[DFT-r2SCAN] Ag3In2Sn (P4/mmm), +2.25% uniaxial strain along [100]: volume = 21.0 Å3/atom
[DFT (LDA)] Ni2CoIn3 (Cmmm): volume = 16.2 Å3/atom
[SevenNet-0 (machine-learned potential)] ilmenite magnesium metastannate, -0.75% uniaxial strain along [0001]: volume = 11.7 Å3/atom
[DFT-PBEsol] Cu2NF (P-4m2), at 10 GPa: volume = 10.6 Å3/atom
[PBE+D3] quartz-type BPO4 (P3121): volume = 9.8 Å3/atom; vs lab value: volume = 9.48 Å³/atom (diffraction)
[PET-OMat-S (machine-learned potential)] TaNbN2 (Cm): volume = 11.0 Å3/atom
[SevenNet-l3i5 (machine-learned potential)] BiAgO2 (R-3m): volume = 19.0 Å3/atom
[MACE-MPA-0 (machine-learned potential)] BaHfTi2O7 (Imma): volume = 12.6 Å3/atom